Computed values

| Compound | Symmetry | Method | Result | observed |
|---|---|---|---|---|
| Cr$_{4}$ZnGaC$_{2}$ | P-6m2 | r2SCAN | ω$_{p}$ 2.38 eV; square root of the mean-square Fermi velocity 3.00 ×10⁵ m/s; figure of merit ρ$_{0λ}$ 29.4 ×10⁻¹⁶ Ω m²; ħω_p,min 0.99 eV; highest plasma frequency ω$_{p}$ in any direction 2.83 eV; figure of merit ρλ along the optimal transport axis 21.3 ×10⁻¹⁶ Ω m² | - |
| TaNiPtCu | I-4m2 | r2SCAN | ω$_{p}$ 2.29 eV; square root of the mean-square Fermi velocity 2.38 ×10⁵ m/s; figure of merit ρ$_{0λ}$ 32.1 ×10⁻¹⁶ Ω m²; ħω_p,min 1.37 eV; highest plasma frequency ω$_{p}$ in any direction 2.64 eV; figure of merit ρλ along the optimal transport axis 27.9 ×10⁻¹⁶ Ω m² | - |
| Zr3MoMn8 | P1 | r2SCAN | ω$_{p}$ 1.41 eV; square root of the mean-square Fermi velocity 1.16 ×10⁵ m/s; figure of merit ρ$_{0λ}$ 30.9 ×10⁻¹⁶ Ω m²; ħω_p,min 1.29 eV; highest plasma frequency ω$_{p}$ in any direction 1.56 eV; figure of merit ρλ along the optimal transport axis 26.1 ×10⁻¹⁶ Ω m² | - |
| LaCu2Si2 | I4/mmm | r2SCAN | ω$_{p}$ 4.98 eV; square root of the mean-square Fermi velocity 7.56 ×10⁵ m/s; figure of merit ρ$_{0λ}$ 15.4 ×10⁻¹⁶ Ω m²; ħω_p,min 4.94 eV; highest plasma frequency ω$_{p}$ in any direction 5.04 eV; figure of merit ρλ along the optimal transport axis 13.8 ×10⁻¹⁶ Ω m² | - |
| SrMgIrZn$_{2}$ | P4/mmm | r2SCAN | ω$_{p}$ 4.70 eV; square root of the mean-square Fermi velocity 7.30 ×10⁵ m/s; figure of merit ρ$_{0λ}$ 18.8 ×10⁻¹⁶ Ω m²; ħω_p,min 4.52 eV; highest plasma frequency ω$_{p}$ in any direction 4.79 eV; figure of merit ρλ along the optimal transport axis 18.3 ×10⁻¹⁶ Ω m² | - |
| Hf$_{3}$GeCN | P-3m1 | r2SCAN | ω$_{p}$ 4.08 eV; square root of the mean-square Fermi velocity 5.80 ×10⁵ m/s; figure of merit ρ$_{0λ}$ 18.9 ×10⁻¹⁶ Ω m²; ħω_p,min 3.68 eV; highest plasma frequency ω$_{p}$ in any direction 4.26 eV; figure of merit ρλ along the optimal transport axis 17.6 ×10⁻¹⁶ Ω m² | - |
| Al | R-3m | r2SCAN | ω$_{p}$ 11.51 eV; square root of the mean-square Fermi velocity 14.7 ×10⁵ m/s; figure of merit ρ$_{0λ}$ 5.71 ×10⁻¹⁶ Ω m²; ħω_p,min 11.21 eV; highest plasma frequency ω$_{p}$ in any direction 12.07 eV; figure of merit ρλ along the optimal transport axis 5.35 ×10⁻¹⁶ Ω m² | Al (Fm-3m): plasma energy = 15.3 eV (Drude fit to optical data), product of resistivity and mean free path = 7.6 10⁻¹⁶ Ω m² (single crystal, by Fuchs' model, residual resistivity against thickness) |
| Ba$_{2}$AuIn$_{2}$ | C2/m | r2SCAN | ω$_{p}$ 2.88 eV; square root of the mean-square Fermi velocity 3.79 ×10⁵ m/s; figure of merit ρ$_{0λ}$ 24.3 ×10⁻¹⁶ Ω m²; ħω_p,min 1.88 eV; highest plasma frequency ω$_{p}$ in any direction 3.72 eV; figure of merit ρλ along the optimal transport axis 15.0 ×10⁻¹⁶ Ω m² | - |
| Y$_{6}$Ir$_{2}$O | P2$_{1}$/c | r2SCAN | ω$_{p}$ 1.58 eV; square root of the mean-square Fermi velocity 1.79 ×10⁵ m/s; figure of merit ρ$_{0λ}$ 38.2 ×10⁻¹⁶ Ω m²; ħω_p,min 1.50 eV; highest plasma frequency ω$_{p}$ in any direction 1.65 eV; figure of merit ρλ along the optimal transport axis 34.8 ×10⁻¹⁶ Ω m² | - |
| Sr$_{2}$Ni | C2/m | r2SCAN+rVV10 | ω$_{p}$ 1.87 eV; square root of the mean-square Fermi velocity 3.06 ×10⁵ m/s; figure of merit ρ$_{0λ}$ 45.5 ×10⁻¹⁶ Ω m²; ħω_p,min 1.58 eV; highest plasma frequency ω$_{p}$ in any direction 2.21 eV; figure of merit ρλ along the optimal transport axis 31.3 ×10⁻¹⁶ Ω m² | - |
| Ti2CuIn | I4/mmm | r2SCAN | ω$_{p}$ 2.12 eV; square root of the mean-square Fermi velocity 2.78 ×10⁵ m/s; figure of merit ρ$_{0λ}$ 32.9 ×10⁻¹⁶ Ω m²; ħω_p,min 1.46 eV; highest plasma frequency ω$_{p}$ in any direction 2.38 eV; figure of merit ρλ along the optimal transport axis 27.5 ×10⁻¹⁶ Ω m² | - |
| MgZnAl | P-62m | r2SCAN | ω$_{p}$ 6.76 eV; square root of the mean-square Fermi velocity 9.90 ×10⁵ m/s; figure of merit ρ$_{0λ}$ 11.2 ×10⁻¹⁶ Ω m²; ħω_p,min 6.59 eV; highest plasma frequency ω$_{p}$ in any direction 7.09 eV; figure of merit ρλ along the optimal transport axis 10.9 ×10⁻¹⁶ Ω m² | - |
| La$_{4}$Re$_{6}$O$_{19}$ | I23 | r2SCAN | ω$_{p}$ 0.66 eV; square root of the mean-square Fermi velocity 1.71 ×10⁵ m/s; figure of merit ρ$_{0λ}$ 200 ×10⁻¹⁶ Ω m² | - |
| SrCuGa$_{2}$ | Cmcm | r2SCAN | ω$_{p}$ 4.81 eV; square root of the mean-square Fermi velocity 7.06 ×10⁵ m/s; figure of merit ρ$_{0λ}$ 15.8 ×10⁻¹⁶ Ω m²; ħω_p,min 4.07 eV; highest plasma frequency ω$_{p}$ in any direction 5.33 eV; figure of merit ρλ along the optimal transport axis 13.6 ×10⁻¹⁶ Ω m² | - |
| Au3Al2 | Pnma | r2SCAN | ω$_{p}$ 4.52 eV; square root of the mean-square Fermi velocity 8.02 ×10⁵ m/s; figure of merit ρ$_{0λ}$ 20.5 ×10⁻¹⁶ Ω m²; ħω_p,min 4.25 eV; highest plasma frequency ω$_{p}$ in any direction 4.75 eV; figure of merit ρλ along the optimal transport axis 19.1 ×10⁻¹⁶ Ω m² | - |
| ThZn$_{3}$Ga | I4mm | r2SCAN | ω$_{p}$ 4.62 eV; square root of the mean-square Fermi velocity 7.06 ×10⁵ m/s; figure of merit ρ$_{0λ}$ 17.0 ×10⁻¹⁶ Ω m²; ħω_p,min 4.41 eV; highest plasma frequency ω$_{p}$ in any direction 4.71 eV; figure of merit ρλ along the optimal transport axis 16.9 ×10⁻¹⁶ Ω m² | - |
| Nb$_{2}$C | Pbcn | r2SCAN | ω$_{p}$ 2.65 eV; square root of the mean-square Fermi velocity 3.18 ×10⁵ m/s; figure of merit ρ$_{0λ}$ 23.8 ×10⁻¹⁶ Ω m²; ħω_p,min 2.39 eV; highest plasma frequency ω$_{p}$ in any direction 2.84 eV; figure of merit ρλ along the optimal transport axis 21.2 ×10⁻¹⁶ Ω m² | - |
| Sr$_{2}$Pd$_{6}$BAs | R-3m | r2SCAN | ω$_{p}$ 2.92 eV; square root of the mean-square Fermi velocity 3.52 ×10⁵ m/s; figure of merit ρ$_{0λ}$ 22.5 ×10⁻¹⁶ Ω m²; ħω_p,min 2.54 eV; highest plasma frequency ω$_{p}$ in any direction 3.57 eV; figure of merit ρλ along the optimal transport axis 15.9 ×10⁻¹⁶ Ω m² | - |
| LaYGa | Pnma | r2SCAN | ω$_{p}$ 1.38 eV; square root of the mean-square Fermi velocity 2.43 ×10⁵ m/s; figure of merit ρ$_{0λ}$ 66.2 ×10⁻¹⁶ Ω m²; ħω_p,min 1.33 eV; highest plasma frequency ω$_{p}$ in any direction 1.42 eV; figure of merit ρλ along the optimal transport axis 60.2 ×10⁻¹⁶ Ω m² | - |
| ordered Ta$_{0.5}$Nb$_{0.5}$Pd | Pmmm | r2SCAN | ω$_{p}$ 6.17 eV; square root of the mean-square Fermi velocity 5.49 ×10⁵ m/s; figure of merit ρ$_{0λ}$ 7.73 ×10⁻¹⁶ Ω m²; ħω_p,min 6.04 eV; highest plasma frequency ω$_{p}$ in any direction 6.39 eV; figure of merit ρλ along the optimal transport axis 7.55 ×10⁻¹⁶ Ω m² | - |
| Zr$_{4}$Sn | Imma | r2SCAN | ω$_{p}$ 2.03 eV; square root of the mean-square Fermi velocity 2.09 ×10⁵ m/s; figure of merit ρ$_{0λ}$ 27.1 ×10⁻¹⁶ Ω m²; ħω_p,min 1.54 eV; highest plasma frequency ω$_{p}$ in any direction 2.29 eV; figure of merit ρλ along the optimal transport axis 21.2 ×10⁻¹⁶ Ω m² | - |
| EuLu2Te4 | P2/m | r2SCAN+rVV10 | ω$_{p}$ 0.48 eV; square root of the mean-square Fermi velocity 1.82 ×10⁵ m/s; figure of merit ρ$_{0λ}$ 602 ×10⁻¹⁶ Ω m²; ħω_p,min 0.17 eV; highest plasma frequency ω$_{p}$ in any direction 0.57 eV; figure of merit ρλ along the optimal transport axis 454 ×10⁻¹⁶ Ω m² | - |
| La$_{3}$Cu$_{2}$ | P4/mbm | r2SCAN | ω$_{p}$ 2.96 eV; square root of the mean-square Fermi velocity 2.87 ×10⁵ m/s; figure of merit ρ$_{0λ}$ 17.0 ×10⁻¹⁶ Ω m²; ħω_p,min 2.82 eV; highest plasma frequency ω$_{p}$ in any direction 3.24 eV; figure of merit ρλ along the optimal transport axis 14.8 ×10⁻¹⁶ Ω m² | - |
| Ni5Rh2Zn | Fmmm | r2SCAN | ω$_{p}$ 5.18 eV; square root of the mean-square Fermi velocity 4.16 ×10⁵ m/s; figure of merit ρ$_{0λ}$ 9.30 ×10⁻¹⁶ Ω m²; ħω_p,min 4.99 eV; highest plasma frequency ω$_{p}$ in any direction 5.28 eV; figure of merit ρλ along the optimal transport axis 8.19 ×10⁻¹⁶ Ω m² | - |